First-principles data

C4Se6 [No. 14] by rVV10 (remark: without LO-TO splitting) => top zone-centre optical mode 1411 cm⁻¹
RbK2P [P4/mmm], P4/mmm order with 67% unlike pairs by r2SCAN => mean density of states in a window of roughly ±0.4 eV centred on EF 0.385 states/eV per atom, energy relative to the Fm-3m ordering 249.0 meV per atom
KTlCdSnTe4 [No. 23] by PET-OMat-S (machine-learned potential) => volume 35 Å³/atom
InAgSe2 [No. 113], on the lattice of YAgSe2 by PBEsol => C11 65.36 GPa, C12 49.63 GPa, C13 42.38 GPa, C33 55.62 GPa, C44 -0.97 GPa
Ru4PtNi [No. 156] by PET-OMat-S (machine-learned potential) => softest optical mode frequency at q = 0 (negative if unstable) 64.00 cm⁻¹
Ti3MoAl2 [No. 164], -0.75% uniaxial strain along [0001] by HSE06 => calculated band gap Eg 0.0 eV
C4H4O2 [No. 4] by DD-r2SCANH => calculated band gap Eg 7.3 eV
Pb3CdSSe3 [Cm] by HSE06 => compression modulus 49 GPa
Li2InAlSSe3 [No. 1] by HSE06 => calculated band gap Eg 3.4 eV
NbNi3 [P63/mmc] by SOGGA11 => volume 13 Å³/atom; vs experimental value: NbNi3 (Pmmn): volume 12.44 Å³/atom (diffraction)
Al2SSe2 [No. 9] by PBEsol => calculated minimum vertical band gap 2.524 eV
Mg2La3YO8 [No. 38] by TASK => E_onset (α = 10 μm⁻¹) 5.979 eV, reflectivity at 589 nm 10.91 %, refractive index at a wavelength of 589 nm 1.986, absorption index k at 589 nm 0.000, refractive index at a wavelength of 193 nm 2.712, absorption index k at 193 nm 0.553
MgGa2O4 [No. 62] by HSE06 => calculated band gap Eg 4.9 eV
LaFe2CoC [P4/mmm] by PBEsol => compression modulus 184 GPa
Sn2Pb2HgS5 [Cm], on the lattice of Sn2Pb2HgSe5 by LDA (remark: doubtful: the gap is so narrow that the bands may be crossed or inverted) => calculated band gap Eg 0.1 eV
TiTa2GeC4 [No. 160] by r2SCAN => volume 11 Å³/atom
CBrN [No. 107], at 4 GPa by PET-OMat-S+D3(BJ) (machine-learned potential) => volume 20 Å³/atom
W5MoNi2 [No. 115] by r2SCAN+rVV10 => volume 14 Å³/atom
ZrO2 [No. 137] by PBEsol => volume 11 Å³/atom; vs experimental value: volume 11.16 Å³/atom (diffraction)
Ag2Sb2MnSe6 [C2], C2 order with 67% unlike pairs by r2SCAN => volume 24 Å³/atom
CuAgBi2O4 [P1] by r2SCAN => calculated band gap Eg 0.2 eV
In2Sb4N3P3 [No. 156] by rVV10 => mean density of states in a window of roughly ±0.4 eV centred on EF 0.373 states/eV per atom
BaSe [No. 186] by PET-OMat-S (machine-learned potential) => volume 45 Å³/atom; vs experimental value: BaSe (Fm-3m): volume 35.94 Å³/atom (diffraction)
WV2S2Se4 [No. 156] by rev-vdW-DF2 => volume 20 Å³/atom
Ge4S2SeTe [No. 160], R3m order with 10% unlike pairs by PET-MAD-S 1.6 (machine-learned potential) => energy difference ΔE with respect to the R3m arrangement having 20% dissimilar-atom pairs -2.047 meV per atom
In4Sb2Se9 [No. 8] by r2SCAN+rVV10 => calculated minimum vertical band gap 0.843 eV
Ta3W13 [Amm2] by EAM (force field) (remark: without LO-TO splitting) => top zone-centre optical mode 228 cm⁻¹
TiFeCo4 [No. 216] by MACE-MPA-0 (machine-learned potential) => Hill shear modulus 73.29 GPa, VRH Young's modulus 196.8 GPa, C11 283.0 GPa, C12 171.5 GPa, C44 88.03 GPa, ν (Hill average) 0.343
Pt2NiTi3 [R3m] by r2SCAN+rVV10 => mean density of states in a window of roughly ±0.2 eV centred on EF 1.010 states/eV per atom
NbWTe4, isolated sheet by r2SCAN => E_vac − EF 5.1 eV
Ti2FePtNi4Pd4 [P1] by r2SCAN (remark: doubtful: it includes the strain energy of another functional's geometry) => ΔEf -0.4 eV/atom
RhCoHgAl [No. 216] by HSE06 => magnetic moment 0.4 μB per atom